SrAlSiH (P3m1, no. 156) by PET-OMat-S (machine-learned potential) → volume 19 Å³ per atom
hcp Sc (P63/mmc) by LDA → volume 22 Å³ per atom [experiment: volume 24.97 Å³/atom (diffraction)]
beta-cristobalite SiO2 (I-42d) by PBEsol → volume 15 Å³ per atom [experiment: SiO2 (P3221): volume 12.55 Å³/atom (diffraction)]
ordered Zr0.5Hf0.5N (P-6m2, no. 187) by LDA → volume 11 Å³ per atom